Computed values

SCAN+rVV10 predicts that orthorhombic MgSe2 (space group Pnnm) has a calculated band gap E_g of 1.49 eV.
DFT-LDA predicts that trigonal NaIrS2 (space group P-3m1) has a lowest ω_opt(Γ) (< 0 if imaginary) of 122.5 1/cm.
HSE06 hybrid DFT predicts that La2Cu4GeSb3 (space group P-4m2) (remark: doubtful) has a density of states within about 0.2 eV of the Fermi energy of 0.164 states/eV per atom.
r2SCANh predicts that beta-MgMoO4 has a calculated band gap E_g of 5.10 eV. In the lab, MgMoO4 (C2/m) shows an optical gap of 4.97 eV (the energy at which the edge's Urbach tails converge, from 100 to 500 K, by optical absorption, on a single crystal).
SevenNet-l3i5 (machine-learned potential) gives tetragonal V5RuFe4 (space group P4/mmm) a bulk modulus B_0 of 209 GPa.
GLLB-SC gives CSe2 (space group P42/mnm) a calculated minimum direct band gap of 3.329 eV.
SOGGA predicts that hexagonal ScFeSb (space group P6_3mc) (spins alternating (11-20) planes) has a density of states within about 0.4 eV of the Fermi energy of 0.967 states/eV per atom, a maximum site-projected spin moment of 1.620 Bohr magnetons and an energy difference E − E(FM start) of -13.38 meV per Fe atom.
DFT (PBEsol) gives Sc8SnGe3N2 (space group Amm2) an average volume per atom of 18.3 Å3/atom.
DFT (PBEsol) gives pyrochlore-type Sc2Si2O7 (+6.75% shear strain between [001] and [110]) (remark: doubtful) a harmonic mean of the directional hole effective masses of 1.371 m₀.
DFT-LDA predicts that rhombohedral SbSe2 (space group R-3m) has a density of states within about 0.2 eV of the Fermi energy of 0.629 states/eV per atom.
HSE06 hybrid DFT gives rhombohedral CuGa4MnSe8 (space group R3m) (+4.5% biaxial strain in the (0001) plane) a density of states within about 0.4 eV of the Fermi energy of 0.150 states/eV per atom, a spin polarization near the Fermi level of 85.52 %, a maximum site-projected spin moment of 4.364 Bohr magnetons, an E(ε) − E(0) of 34.49 meV atom⁻¹ and a mean biaxial stress (tension positive) of 5.304 GPa.
DFT (PBEsol) predicts that monoclinic ordered Mo0.5W2.5Ir2Ni (space group Cm) has a density of states within about 0.4 eV of the Fermi energy of 0.746 states/eV per atom.
r2SCAN+D3(BJ) predicts that trigonal BiSc5Se6Te3 (space group P3m1) has a formation energy from the elements of -1.50 eV atom⁻¹.
PBEsol+DMFT predicts that orthorhombic FeRhNi4 (space group Amm2) (+2% biaxial strain in the (001) plane) has a largest long-lived d-shell local moment in the paramagnetic state of 2.626 Bohr magnetons and a largest unscreened (instantaneous) d-shell local moment of 2.833 Bohr magnetons.
DFT (PBEsol) gives tetragonal CaRuO4 (space group I4_1/amd) (-3% biaxial strain in the (001) plane) a harmonic mean of the directional hole effective masses of 2.665 m₀, a maximum site-projected spin moment of 0.972 Bohr magnetons, an E(ε) − E(0) of 13.11 meV atom⁻¹ and a mean biaxial stress (tension positive) of -4.780 GPa.
MACE-MPA-0 (machine-learned potential) predicts that tetragonal Ti2RuNiP2 (space group I-42d) has an average volume per atom of 14.9 Å3/atom.
EAM (force field) predicts that monoclinic Ni5Co2Ag4 (space group Cm) has a Hill-averaged shear modulus G_H of 34.03 GPa, a Young's modulus (Voigt–Reuss–Hill average) of 93.75 GPa, a Poisson's ratio ν_H in the Hill approximation of 0.377, a longitudinal sound velocity v_l (polycrystalline) of 4.301 km s⁻¹, a S-wave velocity of the polycrystalline material of 1.909 km s⁻¹ and an elastic-constant Debye temperature T_D of 268.5 K.
r2SCAN meta-GGA predicts that tetragonal LiNbIrAl (space group P4/nmm) has a crystal density of 8.830 g/cm^3 and an average nearest-neighbor distance of 2.661 Å.
RPA@r2SCAN gives HfGaB4 (space group Immm) a formation energy from the elements of -0.25 eV atom⁻¹.
DFT (PBEsol) predicts that hexagonal CsLuTe2 (space group P6_3/mmc) has a bulk modulus B_0 of 30 GPa.
DFT (PBEsol) predicts that Co4AgRu5 (space group P4/mmm) (remark: doubtful) has a magnetic moment per atom of 0.39 μB/atom.
r2SCAN+D3(BJ) predicts that triclinic C23H11F5Se2S2 (space group P-1) has a calculated band gap E_g of 1.69 eV.
r2SCAN+SOC predicts that tetragonal Tl2MgBr2Cl2 (space group I4/mmm) has an effective mass of electrons of 0.54 m₀.
DFT (PBEsol) gives monoclinic IrNiFe2Ag3 (space group Cm) an average volume per atom of 14.1 Å3/atom.
HSE06 hybrid DFT gives tetragonal ordered MgSn0.5Si0.5N2 (space group I-42m) (+0.5% uniaxial strain along [001]) a calculated band gap E_g of 2.73 eV.
PBEsol+DMFT gives V4CrSe4 (space group I4/m) a largest long-lived d-shell local moment in the paramagnetic state of 0.186 Bohr magnetons and a largest unscreened (instantaneous) d-shell local moment of 1.800 Bohr magnetons.
DFT (PBEsol) predicts that trigonal Hf2W7 (space group P-3m1) (-3% biaxial strain in the (0001) plane, other dimensions held) has a density of states within about 0.2 eV of the Fermi energy of 0.527 states/eV per atom, an E(ε) − E(0) of 59.56 meV atom⁻¹ and a mean biaxial stress (tension positive) of -20.56 GPa.
WC predicts that rhombohedral ZnNiO2 (space group R3m) (spins 90° spiral) has a density of states within about 0.4 eV of the Fermi energy of 0.707 states/eV per atom, a maximum site-projected spin moment of 1.281 Bohr magnetons and a ΔE with respect to the FM-start solution of 99.73 meV per Ni atom.
DFT (PBEsol) predicts that rhombohedral Ga6C3N2 (space group R-3m) has a bulk modulus B_0 of 154 GPa.
HSE06 hybrid DFT gives orthorhombic Cs2K4I5Br (space group Amm2) (+3.6% shear strain between [001] and [010]) a calculated band gap E_g of 4.77 eV.
SevenNet-0 (machine-learned potential) predicts that trigonal Ca3FeNb2O9 (space group P-3m1) (at 12 GPa) has an average volume per atom of 12.0 Å3/atom.
MACE-MPA-0 (machine-learned potential) gives tetragonal ordered Mg0.2Cd0.8O (space group I4/m) a Hill-averaged shear modulus G_H of 48.89 GPa, a Young's modulus (Voigt–Reuss–Hill average) of 129.7 GPa, an elastic tensor component C11 of 182.3 GPa, an elastic tensor component C12 of 93.56 GPa, an elastic tensor component C13 of 95.58 GPa and an elastic tensor component C33 of 189.8 GPa.